Simulation summary

stannite SnCdAg₂S₄, on the lattice of Ag2ZnSnS4 by DFT-HSE06 → theoretical band gap 1.48 eV
molybdenum aluminum silicide (MoAlSi) in Fdd2, no. 43, on the lattice of TaAlSi by DFT-HSE06 → theoretical band gap 0.00 eV
Al₄GaBAs₆ in Cm, no. 8 by DFT-HSE06 → theoretical band gap 1.36 eV
Mg-Rh compound MgRh₅ in R32, no. 155 by HSE12s → theoretical band gap 0.00 eV
β-beryllia by RS-DDH → theoretical band gap 10.58 eV; vs observed: BeO (wurtzite, P63mc): band gap 10.6 eV
zirconium indium selenide (ZrInSe) in P4/nmm, no. 129 by HISS → theoretical band gap 0.00 eV
strontium aluminum selenide (Sr₃Al₂Se₆) in I4/mmm, no. 139 by WC → theoretical band gap 0.00 eV
SrPb5Te6 in C2/m, on the lattice of SrSn5Te6 by SCAN+rVV10 → theoretical band gap 1.12 eV
SrPt2Cu3 in P6/mmm by DFT-HSE06 → theoretical band gap 0.00 eV
BaGeAs2O8 in C2/m, +1% biaxial strain in the (001) plane by DFT (LDA) → theoretical band gap 3.01 eV
magnesium tantalum carbide (MgTa₃C) in Pm3̄m, no. 221 by DFT (LDA) → theoretical band gap 0.00 eV
mercury zinc sulfide (Hg₃ZnS₄) in P4̄3m, no. 215 by DFT (LDA) → theoretical band gap 0.00 eV
tin lead silicide (Sn₂Pb₃Si₃) in Amm2, no. 38 by DFT-HSE06 → theoretical band gap 0.00 eV
MgAs2 in I4122 by HSEsol → theoretical band gap 1.42 eV
NbGeP in P4/nmm, no. 129 by DFT-r2SCAN → theoretical band gap 0.00 eV
tin tungsten selenide (SnW₂Se₆) in C2/m, no. 12 by DFT-HSE06 → theoretical band gap 0.00 eV
GeSi7 in Cm, -1.6% biaxial strain in the (001) plane by LC-ωPBE → theoretical band gap 5.07 eV
ZnLi₂SiSe₂S₂ in C2, no. 5 by DSH → theoretical band gap 4.64 eV
MgCu2SiSeTe3 in Cm, +1.5% biaxial strain in the (001) plane by mTASK → theoretical band gap 1.79 eV
diamond (carbon), +2.25% shear strain between [001] and [110] by DFT-HSE06 → theoretical band gap 5.28 eV; vs observed: unstrained C (diamond, Fd-3m): band gap 5.47 eV
ZnCu₂SiS₂Se₂ in Fmm2, no. 42, -3% biaxial strain in the (001) plane by DD-r2SCANH → theoretical band gap 2.30 eV
CdBeSSe in Pmc2₁, no. 26 by RS-DDH → theoretical band gap 3.17 eV
Zr-Ag-In compound ZrAgIn in F4̄3m, no. 216 by DFT-r2SCAN (remark: doubtful: the gap is so narrow that the bands may be crossed or inverted) → theoretical band gap 0.12 eV
ScSb3S6 in R-3 by GW (G₀W₀@HSE06) → theoretical band gap 2.87 eV
rhodium iron antimonide (Rh₂FeSb) in I4/mmm, no. 139 by DFT-HSE06 → theoretical band gap 0.00 eV
Mg3Hg5S5Te3 in P3m1 by DFT-r2SCAN → theoretical band gap 0.00 eV
Al₃PAsSb in C222₁, no. 20, at 3 GPa by r2SCAN+D3(BJ) → theoretical band gap 1.48 eV
V-Ti-Re compound V₉TiRe₂ in Cmmm, no. 65 by DFT-HSE06 → theoretical band gap 0.00 eV
A15 V3Au in Pm-3n, +2.4% biaxial strain in the (001) plane, other dimensions held by DFT-HSE06 → theoretical band gap 0.00 eV; vs observed: unstrained V3Au (A15, Pm-3n): band gap 0 eV (a metal, no gap)
YHf2Rh3 in P4/mmm by HSEsol → theoretical band gap 0.00 eV
Y2HfTi3Ir4 in C222 by DFT (LDA) → theoretical band gap 0.00 eV
Ti-Pb compound Ti₂Pb in Cmcm, no. 63 by SG4 → theoretical band gap 0.00 eV